Computed values

2H-WSe2 (space group P63/mmc), -2.25% biaxial strain in the (0001) plane | PBE+D3(BJ) (remark: without LO-TO splitting) | highest phonon wavenumber at q = 0 (without LO–TO splitting): 311 cm⁻¹ [observed: unstrained WSe2 (P63/mmc): highest zone-centre phonon = 310 cm⁻¹ (resonant Raman scattering)]
AlBAsSb (space group Pmm2) | PET-OMat-S (machine-learned potential) | Hill shear modulus: 41.51 GPa | Young's modulus (Voigt–Reuss–Hill average): 105.1 GPa | ν_VRH: 0.266 | empirical Vickers hardness estimate: 6.268 GPa | longitudinal wave speed cL in a polycrystal: 5.333 km s⁻¹ | polycrystalline transverse sound velocity: 3.012 km s⁻¹
trigonal Mo2SSe2Te (space group P3m1) | GW (G₀W₀@PBE) | theoretical minimum direct band gap: 1.167 eV
tetragonal SrMnNO2 (space group P4/mmm) | PET-OMat-S (machine-learned potential) | atomic volume: 12.2 Å^3/atom
brownmillerite-type Sr2In2O5 | PBE (remark: doubtful) | hole effective mass mh* harmonically averaged over directions: 0.789 mₑ
θ-Ga2Cu (space group P4/mmm) | PBE | atomic volume: 17.3 Å^3/atom [observed: volume = 15.59 Å³/atom (diffraction)]
PbBi2Te4, sheet | LDA | theoretical bandgap: 0.98 eV
Hf3ZrCN3 (space group R3m), +1% uniaxial strain along [0001] | PBE | near-Fermi-level density of states (DOS, window half-width ≈ 0.2 eV): 0.290 states/eV per atom | energy relative to the unstrained structure: 1.261 meV atom⁻¹ | stress along the uniaxial loading direction (positive for tension): 3.534 GPa
InCuO (space group P2/c), +4.5% uniaxial strain along [100] | PBEsol (remark: doubtful) | stress along the uniaxial loading direction (positive for tension): 0.916 GPa
orthorhombic WMoSi4 (space group Cmme), -2% biaxial strain in the (010) plane | PBEsol | atomic volume: 12.9 Å^3/atom
orthorhombic Hf3ZrO8 (space group Pmm2) | PBEsol | unit cell dimension a: 3.561 Å | cell parameter along the b axis: 7.121 Å | c-axis lattice parameter: 5.142 Å | density: 9.611 g/cm³ | mean NN distance: 2.061 Å | minimum distance from Zr to its nearest neighbors: 2.072 Å
orthorhombic TiVSi4 (space group F222) | PBE | atomic volume: 13.4 Å^3/atom
omega-phase Zr | PET-MAD-S 1.6 (machine-learned potential) | bulk elastic modulus: 88 GPa [observed: bulk modulus = 104 GPa (ultrasonic interferometry at 6.9-10.9 GPa)]
Cs2PtI6 (space group Fm-3m) | PBEsol | E_f: -1.04 eV atom⁻¹
cubic NaLiSe (space group F-43m), -0.75% biaxial strain in the (001) plane | PBE | hole effective mass mh* harmonically averaged over directions: 0.705 mₑ | energy relative to the unstrained structure: 0.520 meV atom⁻¹ | average in-plane stress (tensile positive): -0.448 GPa
cubic SrSnO3 (space group Pm-3m), at 10 GPa | PBEsol | atomic volume: 12.6 Å^3/atom [observed: SrSnO3 (Pnma) at ambient pressure: volume = 13.07 Å³/atom (diffraction)]
orthorhombic InGaSeTe (space group Ima2), -2.4% biaxial strain in the (001) plane | PBEsol | energy relative to the unstrained structure: 6.359 meV atom⁻¹ | average in-plane stress (tensile positive): -1.585 GPa
tetragonal CsRb3Cl2Br2 (space group I4/mmm) | rSCAN | theoretical minimum direct band gap: 4.969 eV
orthorhombic TaMoCo2 (space group Cmmm) | PBEsol (remark: without LO-TO splitting) | highest phonon wavenumber at q = 0 (without LO–TO splitting): 265 cm⁻¹
Cu2PbO2 (space group C2/c), +2.25% shear strain between [001] and [010] | PBEsol | theoretical bandgap: 0.48 eV [observed: unstrained Cu2PbO2 (C2/c): band gap = 1.7 eV (powder, optical measurement)]
monoclinic Mo4SSe7 (space group Pm), +2% uniaxial strain along [100], other dimensions held | r²SCAN+D3(BJ) | average electron effective mass: 0.72 mₑ
tetragonal ScH2F (space group P4/mmm) | PW91 | hole effective mass mh* harmonically averaged over directions: 0.657 mₑ | Hill shear modulus: 27.60 GPa | Young's modulus (Voigt–Reuss–Hill average): 71.35 GPa | second-order elastic constant C11: 121.7 GPa | second-order elastic constant C12: 3.98 GPa
luzonite-type In3GaAs4 (space group P-43m) | PET-OMAD-S (machine-learned potential) | atomic volume: 26.8 Å^3/atom
tetragonal Hf3ZrN4 (space group I4/mmm), +1.2% biaxial strain in the (110) plane | PBEsol | theoretical bandgap: 0.00 eV
Mg3STe2 (space group P3m1) | HSE06@PBE | theoretical minimum direct band gap: 2.457 eV
Zr2CN (space group C2/m), +3.6% biaxial strain in the (001) plane | r2SCAN | atomic volume: 13.3 Å^3/atom
monoclinic Li6S2HI (space group C2), -3% biaxial strain in the (001) plane | PBEsol+D3 | hole effective mass mh* harmonically averaged over directions: 1.116 mₑ | energy relative to the unstrained structure: 5.360 meV atom⁻¹ | average in-plane stress (tensile positive): -1.659 GPa
orthorhombic In4BP4As (space group Imm2) | LDA (remark: without LO-TO splitting) | highest phonon wavenumber at q = 0 (without LO–TO splitting): 512 cm⁻¹
cubic RbOs2O6 (space group Fd-3m) | PBEsol | near-Fermi-level density of states (DOS, window half-width ≈ 0.4 eV): 0.593 states/eV per atom
GaSb (space group R-3m), at 2 GPa | r2SCAN | atomic volume: 28.0 Å^3/atom
monoclinic TiSn2Se6 (space group C2/m) | PBE+D3(BJ) | near-Fermi-level density of states (DOS, window half-width ≈ 0.2 eV): 0.295 states/eV per atom
trigonal Hg6SSe5 (space group P3m1) | PBE | E_f: -0.18 eV atom⁻¹